First-principles data

Calculations on the Ga3Al3Sb2PAs3(010) surface [Cm] (6.1 Å film) with PBEsol yield a surface energy σ of 0.72 J m⁻².
With PBEsol, we obtain for Sc5Se4S [I4/m] an electronic density of states near the Fermi level (within about 0.2 eV) of 0.469 states/eV per atom, a polycrystalline shear modulus in the Voigt-Reuss-Hill approximation of 46.51 GPa, a polycrystalline Young's modulus (Hill) of 119.2 GPa, an elastic constant C11 of 180.3 GPa, an elastic constant C12 of 55.71 GPa and an elastic constant C13 of 29.97 GPa.
Calculations on C substituting for N in MgLa4N [P-1] (1 in 6) with PBEsol yield an energy of substitution of 2.58 eV.
Measurements on VO2 (phase not stated) find a band gap of 0.6 eV (insulating phase). Calculations on vanadium oxide (VO2) [Cmcm] with optB88-vdW yield a calculated band gap E_g of 0.00 eV.
With LDA, we obtain for Magnéli phase Ti5O9 an electronic density of states near the Fermi level (within about 0.4 eV) of 0.576 states/eV per atom, a DOS spin polarization near E_F of 10.02 % and a largest single-site spin moment (m_max) of 0.304 Bohr magnetons.
Calculations on NbMo3Se6Te2 [P1] with HSE06+D3(BJ) (remark: doubtful: the cell isn't fully relaxed) yield an electronic density of states near the Fermi level (within about 0.4 eV) of 0.233 states/eV per atom.
Calculations on Gd replacing Lu in fergusonite LuNbO4 (1 in 4) with PBEsol yield a M_tot per cell of 7 Bohr magnetons and a largest single-site spin moment (m_max) of 6.800 Bohr magnetons.
Calculations on neutral Pd on the Li site (next to 4 Li and 4 Pd) in lithium palladium antimonide (Li2PdSb) [F-43m] (32-atom cell) with r²SCAN yield an average outward displacement of the defect's nearest neighbors of 0.009 Å and a greatest distance moved by any host atom of 0.055 Å.
With MS2, we obtain for a neutral Pt-on-Ag antisite in ZrPt6Ag [P4/mmm] (32-atom cell, from the pure elements) (remark: doubtful: it includes the strain energy of another functional's geometry) a formation energy E_f of 0.04 eV.
Calculations on the (11-20) facet of titanium iron antimonide (Ti2Fe3Sb2) [R3m] (6.3 Å film) with HSE06 (remark: doubtful: it includes the strain energy of another functional's geometry) yield a surface energy σ of 2.12 J m⁻².
With HSE06, we obtain for Mg replacing Zn in chalcopyrite ZnSiP2 [I-42d] (1 in 8) a calculated occupied-unoccupied gap of 2.004 eV.
Calculations on I replacing Br (site 1 of 2) in potassium strontium indium bromide (KSr2InBr6) [R3] (1 in 18) with MACE-MPA-0 (machine-learned potential) yield an energy of substitution of 0.62 eV.
Calculations on Fe2Pd3Pt3 [Fmmm] with LDA (remark: not the ground state) yield a V/N of 13.8 Å^3/atom.
With r²SCAN, we obtain for the (10-10) surface of Fe6Ge2P [P-62m] (10.9 Å film) an average distance from each atom to its closest neighbor of 2.342 Å, a separation of the film's two opposite outermost atomic planes of 9.775 Å and a separation of the closest pair of atoms of 2.203 Å.
Calculations on Ca3Hg2As2P2 [Cm] with vdW-DF3-opt1 yield a calculated band gap E_g of 0.00 eV.
Calculations on HfTi5C3 [C2/m] with OFR2 yield an electronic density of states near the Fermi level (within about 0.4 eV) of 0.645 states/eV per atom.
With PBEsol, we obtain for tantalum aluminum carbide (Ta2AlC) [Cmcm] an electronic density of states near the Fermi level (within about 0.4 eV) of 0.335 states/eV per atom.
With r²SCAN, we obtain for Ir3Fe3Ni [Cmcm] (remark: not the ground state) a net magnetization of 1.49 μ_B/atom.
With LDA, we obtain for W replacing Hf in AlB2-type HfB2 (1 in 8) an electronic density of states near the Fermi level (within about 0.4 eV) of 0.160 states/eV per atom.
Calculations on a neutral Sc vacancy in SrScAs [P4/nmm] (48-atom cell, from the pure elements) with PET-OMAD-S (machine-learned potential) yield a formation energy E_f of 1.04 eV.
With r²SCAN, we obtain for the (001) facet of hafnium iron germanide (HfFeGe) [P4/nmm] (6.2 Å film) an average distance from each atom to its closest neighbor of 2.505 Å, a separation of the film's two opposite outermost atomic planes of 3.413 Å and a separation of the closest pair of atoms of 2.461 Å.
With rVV10, we obtain for a neutral Ge vacancy (site 2 of 3) in Ge3Sb2Se3Te3 [P1] (33-atom cell) an average outward displacement of the defect's nearest neighbors of 0.151 Å and a greatest distance moved by any host atom of 0.207 Å.
Calculations on N substituting for O (next to 2 Ge) in Ba2CuGe2O7 [P-421m] (1 in 28) with r²SCAN yield a M_tot per cell of 5 Bohr magnetons and a largest single-site spin moment (m_max) of 0.712 Bohr magnetons.
With HSE06, we obtain for the (110) surface of TiRuRhZn [F-43m] (6.4 Å film) a workfunction of 4.50 eV.
Calculations on calcium silver sulfide (CaAg2S2) [P-3m1] with HSE06 yield a calculated width of the largest electronic gap close to E_F of 1.843 eV and a calculated occupied-unoccupied gap of 1.843 eV.
With optB88-vdW, we obtain for the (001) surface of ZrTi4 [I4/m] (8.3 Å film) (remark: doubtful: it includes the strain energy of another functional's geometry) a surface energy σ of 1.82 J m⁻².
With PBEsol, we obtain for a neutral As vacancy (next to 2 Al and 2 In) in indium aluminum arsenide (In3AlAs4) [Amm2] (32-atom cell) (remark: doubtful) a M_tot per cell of 0.083 Bohr magnetons and a largest single-site spin moment (m_max) of 0.009 Bohr magnetons.
Calculations on CaAg2SiSe4 [I222] with BLYP yield a directionally averaged hole effective mass (harmonic mean) of 0.340 m0.
With r²SCAN, we obtain for a (100) slab of Ca-Mg-Bi compound CaMgBi (about 9 Å thick (on the ordered crystal's own axes)) a workfunction of 3.67 eV.
As measured, SmOF (Pnma) has a = 6.244, b = 3.769, c = 6.895 Å (single crystal, single-crystal X-ray diffraction, on the paper's own axes). As measured, SmOF (phase not stated) has a density of 7.17 g/cm³. Calculations on SmOF [Pnma] with PBEsol yield a lattice parameter a of 6.141 Å, a unit cell dimension b of 3.703 Å, a length of lattice vector c of 6.829 Å, a density of 7.928 g/cm³, an average distance from each atom to its closest neighbor of 2.315 Å and a separation of the closest pair of atoms of 2.269 Å.
Calculations on a neutral Cu vacancy (next to 2 Al, 4 Cu and 5 Pt) in Pt-Cu-Al compound Pt4Cu3Al3 [P1] (30-atom cell) with HISS yield an electronic density of states near the Fermi level (within about 0.4 eV) of 0.296 states/eV per atom.
With r²SCAN+D3(BJ), we obtain for hafnium platinum selenide (Hf3Pt2Se10) [C2/m] a V/N of 24.1 Å^3/atom.